{"compound": "Mg₃Y₃PtSi₂", "space_group": "No. 189", "system": "(10-10) face, 18.6-Å-thick slab", "method": "DFT-LDA", "work function [eV]": 2.69}
{"compound": "KAgCl₃", "space_group": "No. 15", "system": "V_{Cl}× center (2-fold site), 30 atoms per supercell", "method": "r2SCAN+D3(BJ)-ATM", "calculated gap between filled and empty levels [eV]": 0.000}
{"compound": "Pd₅Al₂", "space_group": "No. 15", "method": "PET-MAD-S 1.6 (machine-learned potential)", "lowest optical phonon at the zone centre (negative if imaginary) [cm⁻¹]": 54.26}
{"compound": "Ta₃VCr₂Co₂", "space_group": "No. 107", "method": "GGA-PBEsol", "density of states within about 0.4 eV of the Fermi level [states/eV per atom]": 0.980, "shear modulus (Hill average) [GPa]": 68.67, "Young's modulus (Hill average) [GPa]": 188.1, "energy of mixing from Ta2CrCo and V2CrCo in the P4/mmm structure [meV/atom]": 25.11, "Poisson's ratio (Hill average)": 0.370, "longitudinal speed of sound in a polycrystal [km/s]": 5.144}
{"compound": "Rb2Cd5As4", "space_group": "Cmcm", "system": "neutral As vacancy (site 2 of 2), 44-atom cell, from the pure elements", "method": "OFR2", "remark": "doubtful: it includes the strain energy of another functional's geometry", "defect formation energy [eV]": 2.16}
{"compound": "Ta2W2Se7Te", "space_group": "Pm", "system": "neutral Se interstitial, 24-atom cell", "method": "r2SCAN+rVV10", "largest shift of a host atom [Å]": 0.590}
{"compound": "Ca₂ZnN₂", "space_group": "No. 139", "system": "(100) face, 3.6-Å-thick slab", "method": "GGA-PBEsol", "surface energy [J/m2]": 0.95}
{"compound": "K₂WCl₄Br₂", "space_group": "No. 87", "system": "Cuᵢ× center, 36 atoms per supercell", "method": "r²SCAN", "remark": "doubtful: two programs disagree under PBEsol", "density of states within about 0.4 eV of the Fermi level [states/eV per atom]": 0.239, "largest spin moment on one atom [μB]": 1.591}
{"compound": "Nb₅In₂", "space_group": "No. 12", "system": "(100) face, 9.9-Å-thick slab", "method": "r²SCAN", "density of states within about 0.2 eV of the Fermi level [states/eV per atom]": 0.765}
{"compound": "PrTiGe", "space_group": "No. 129", "method": "PBEsol+SOC", "net moment [μB/atom]": 0.73}
{"compound": "HfTi₂Sb", "space_group": "No. 63", "system": "(001) face, 7.8-Å-thick slab", "method": "SevenNet-0 (machine-learned potential)", "surface energy [J/m2]": 1.47}
{"compound": "CoPtNi₂", "space_group": "No. 99", "system": "(110) face, 3.7-Å-thick slab", "method": "GGA-PBEsol", "net moment [μB/atom]": 0.96}
{"compound": "Ni₉Ga₃B₂C", "space_group": "No. 164", "method": "r²SCAN", "volume [Å³/atom]": 10.7}
{"compound": "Pt2Si", "space_group": "P31m", "system": "Sb substituting for Pt (11-fold site), 1 in 18", "method": "GGA-PBEsol", "substitution energy [eV]": 1.99}
{"compound": "ScPd₇Ge₂", "space_group": "No. 139", "method": "optPBE-vdW", "density of states within about 0.2 eV of the Fermi level [states/eV per atom]": 0.332}
{"compound": "BaIrNiSi₂", "space_group": "No. 119", "system": "(100) face, 4.0-Å-thick slab", "method": "r2SCAN+rVV10", "work function [eV]": 4.33}
{"compound": "HfZr4C4N", "space_group": "I4/mmm", "system": "(001) surface, 11.6 Å film", "method": "r²SCAN", "mean distance to the nearest neighbour [Å]": 2.295, "distance between the film's outermost nuclei [Å]": 9.246, "shortest distance between two atoms [Å]": 2.276}
{"compound": "ordered Hg₀.₂₅Zn₀.₇₅S", "space_group": "No. 31", "system": "Cu_{Zn} center (site 1 of 2), substituted fraction x = 1/12", "method": "HSE", "calculated widest gap near the Fermi level [eV]": 1.318, "calculated gap between filled and empty levels [eV]": 0.763, "net spin moment of the cell [μB]": 1, "largest spin moment on one atom [μB]": 0.494}
{"compound": "RhPd₄Ni₄", "system": "slab model of the (100) surface, about 8 Å thick, orientation given in the ordered crystal's axes, with gold in place of the outermost nickel", "method": "HSE", "density of states within about 0.2 eV of the Fermi level [states/eV per atom]": 0.286, "spin polarisation near the Fermi level [%]": -35.62, "largest spin moment on one atom [μB]": 1.298}
{"compound": "Ru₃Pd₃Al₅Ga", "space_group": "No. 35", "method": "r²SCAN", "volume [Å³/atom]": 13.7}
{"compound": "La₃Co", "space_group": "No. 62", "system": "(100) face, 6.9-Å-thick slab", "method": "SOGGA", "calculated band gap [eV]": 0.00, "expt.": "bulk La3Co (Pnma): band gap = 0 eV (a metal, no gap)"}
{"compound": "Y₂BiO₂", "space_group": "No. 139", "system": "In_{Y} center, substituted fraction x = 1/10", "method": "mBEEF", "density of states within about 0.4 eV of the Fermi level [states/eV per atom]": 0.129}
{"compound": "MnPd₅Bi", "space_group": "No. 123", "system": "Mn_{Bi}× center, 28 atoms per supercell", "method": "GGA-PBEsol", "density of states within about 0.4 eV of the Fermi level [states/eV per atom]": 0.598, "spin polarisation near the Fermi level [%]": 17.98, "net spin moment of the cell [μB]": 22.06, "largest spin moment on one atom [μB]": 4.173}
{"compound": "ZrSnSSe3", "space_group": "Pmn21", "system": "sheet, 1 layer", "method": "rev-vdW-DF2", "density of states within about 0.2 eV of the Fermi level [states/eV per atom]": 0.196}